First-principles data

Q: What does SevenNet-l3i5 (machine-learned potential) give for Al₃C₂Si (P6₃/mmc) (remark: doubtful: it relaxed to a cell whose proportions differ from the given one's by over 8%)?
A: The C11 is 201.7 GPa, the C12 is 84.23 GPa, the C13 is 40.08 GPa, the C33 is 168.0 GPa and the C44 is -3.49 GPa.

Q: What does PET-OMat-S (machine-learned potential) give for Al₃PAsSb (P3m1)?
A: The K0 is 62 GPa.

Task: estimate the PET-OMat-S (machine-learned potential) result for Ti3SeS2 (P-6m2) (+0.5% uniaxial strain along [0001]).
Answer: volume per atom 16 Å³ per atom

Task: estimate the AM05 result for LaZn₅ (P6/mmm).
Answer: DOS within ~0.2 eV of EF 0.378 states/eV per atom

Task: estimate the optB88-vdW result for anti-NiAs-type NbN (under uniaxial strain of +2% in the [0001] direction) (remark: without LO-TO splitting).
Answer: maximum zone-center phonon frequency (no LO-TO splitting) 626 1/cm

Task: estimate the rev-vdW-DF2 result for bcc Fe (Im-3m).
Answer: volume per atom 11 Å³ per atom
When Fe (Im-3m) is measured, the volume is 11.73 Å³/atom (diffraction).

Task: estimate the DFT-LDA result for CaIn (Pm-3m).
Answer: avg. Fermi velocity vF 8.569 10⁵ m/s, polycrystalline shear modulus in the Voigt-Reuss-Hill approximation 24.74 GPa, E_Hill 62.38 GPa, C11 57.00 GPa, C12 36.74 GPa and C44 44.27 GPa

Task: estimate the GGA-PBEsol result for ThPb₃ (Pm-3m) (remark: without LO-TO splitting).
Answer: maximum zone-center phonon frequency (no LO-TO splitting) 110 1/cm

Q: What does GGA-PBEsol give for Ge₃Pb₅O₈ (Imm2)?
A: The orientationally averaged effective hole mass (harmonic average) is 2.170 m_e.

Q: What does MS2 give for B2 HfRu (Pm-3m)?
A: The volume per atom is 17 Å³ per atom.
As measured, HfRu (Pm-3m) has a volume of 16.90 Å³/atom (diffraction).

Q: What does GGA-PBEsol give for VO₂(R) (+0.75% equibiaxial strain in (110))?
A: The volume per atom is 10 Å³ per atom.
As measured, unstrained VO2 (P42/mnm) has a volume of 9.77 Å³/atom (diffraction).

Q: What does GGA-PBE give for Cu₂CoAl (P-3m1) (under uniaxial strain of -0.75% in the [0001] direction)?
A: The mean transverse normal strain is 0.173 %.

Task: estimate the DFT-LDA result for kagome LuMn₆Sn₆ (+2% equibiaxial strain in (0001)).
Answer: theoretical band gap Eg 0.0 eV

Q: What does GGA-PBEsol give for Ir2AgCuAl12 (P3m1) (at 10 GPa)?
A: The volume per atom is 15 Å³ per atom.

Q: What does PET-OMat-S (machine-learned potential) give for NiAs-type MnSe (P6₃/mmc) (under uniaxial strain of -1% in the [1-100] direction) (remark: without LO-TO splitting)?
A: The maximum zone-center phonon frequency (no LO-TO splitting) is 185 1/cm.

Task: estimate the PET-OMAD-S (machine-learned potential) result for face-centered cubic Pd.
Answer: K0 206 GPa
In the lab, it shows a bulk modulus of 180.8 GPa (300 K).